Simulation summary

## AgSbOS in P3m1, #156
GGA-PBEsol results
mass density: 6.127 g/cm3
average nearest-neighbor distance: 2.285 Å
lattice parameter along the a axis: 3.779 Å
cell length c: 18.25 Å
mean first-shell distance at the S site: 2.441 Å

## PdHg7 in Pmm2, #25
GGA-PBEsol results
mass density: 13.43 g/cm3
lattice parameter along the a axis: 2.964 Å
cell length c: 13.57 Å
mean distance between the mercury site and the 12 closest atoms: 3.308 Å

## zincblende aluminum phosphide in F-43m, #216
r²SCAN results
mass density: 2.349 g/cm3
average nearest-neighbor distance: 2.370 Å
lattice parameter along the a axis: 5.472 Å
mean distance between the aluminum site and the 4 closest atoms: 2.370 Å
observed: density = 2.4 g/cm³ (cubic, 300 K), a = 5.47 Å (300 K)

## BaCdF2Cl2 in R-3m, #166
GGA-PBEsol results
mass density: 4.143 g/cm3
lattice parameter along the a axis: 4.967 Å

## delta′-NbN in P63/mmc, started as NiAs type
GGA-PBE results
mass density: 8.122 g/cm3
average nearest-neighbor distance: 2.240 Å
lattice parameter along the a axis: 2.935 Å
cell length c: 5.861 Å
minimum pair distance r_min around Nb sites: 2.240 Å
observed: a = 2.967, c = 5.538 Å (diffraction); NbN (phase not stated): density = 8470 kg/m³

## Sc2BiAlO6 in R3
GGA-PBE results
mass density: 5.911 g/cm3
average nearest-neighbor distance: 2.027 Å
lattice parameter along the a axis: 5.432 Å
cell length c: 13.91 Å
mean distance between the bismuth site and the 6 closest atoms: 2.403 Å

## WSeTe in P3m1, #156, pressure: 2 GPa
PBE+D3(BJ) results
mass density: 10.15 g/cm3
average nearest-neighbor distance: 2.604 Å
mean distance between the tungsten site and the 6 closest atoms: 2.638 Å

## Ga3InN4 in C2/m, #12
GGA-PBE results
mass density: 7.219 g/cm3
average nearest-neighbor distance: 2.106 Å
lattice parameter along the a axis: 10.29 Å
unit-cell parameter b: 3.071 Å
cell length c: 5.596 Å
conventional unit-cell parameter β: 98.55 degrees

## Li2AgAu in Fm-3m, #225
GGA-PBE results
mass density: 8.535 g/cm3
average nearest-neighbor distance: 2.721 Å
lattice parameter along the a axis: 6.283 Å
mean distance between the gold site and the 8 closest atoms: 2.721 Å

## Ga2AlSb3 in I-4m2, #119
GGA-PBEsol results
remark: doubtful
mass density: 5.101 g/cm3

## scandium aluminate in R3c, #161
GGA-PBE results
mass density: 3.963 g/cm3
average nearest-neighbor distance: 1.928 Å
lattice parameter along the a axis: 5.111 Å
cell length c: 13.32 Å
mean distance between the scandium site and the 6 closest atoms: 2.142 Å
observed: ScAlO3 (perovskite, Pnma): density = 4.28 g/cm³

## SiGe in P3m1, #156
GGA-PBE results
mass density: 3.808 g/cm3
average nearest-neighbor distance: 2.415 Å
lattice parameter along the a axis: 3.959 Å
cell length c: 9.705 Å
mean distance between the germanium site and the 4 closest atoms: 2.436 Å

## theta-dinickel silicide
r²SCAN results
mass density: 7.559 g/cm3
average nearest-neighbor distance: 2.311 Å
lattice parameter along the a axis: 3.872 Å
cell length c: 4.923 Å
mean distance between the silicon site and the 11 closest atoms: 2.449 Å
observed: density = 7.88 g/cm³ (θ, hexagonal, X-ray), a = 3.805, c = 4.89 Å (Ni2In type, high-temperature θ form)

## Y3ScAl2N6 in Pmmm, #47
r²SCAN results
mass density: 5.010 g/cm3
average nearest-neighbor distance: 2.282 Å
lattice parameter along the a axis: 3.275 Å
unit-cell parameter b: 4.634 Å
cell length c: 9.821 Å
mean distance between the aluminum site and the 6 closest atoms: 2.289 Å

## HfPbSi2N4O2 in P1, #1
GGA-PBE results
mass density: 5.935 g/cm3
average nearest-neighbor distance: 1.793 Å
lattice parameter along the a axis: 5.431 Å
unit-cell parameter b: 5.598 Å
cell length c: 5.647 Å
mean distance between the lead site and the 4 closest atoms: 2.158 Å

## zirconium diselenide in P21/c, #14
GGA-PBEsol results
mass density: 6.089 g/cm3
average nearest-neighbor distance: 2.649 Å
lattice parameter along the a axis: 6.285 Å
unit-cell parameter b: 6.670 Å
cell length c: 6.552 Å
conventional unit-cell parameter β: 98.24 degrees
observed: ZrSe2 (P-3m1): density = 5.47 g/cm³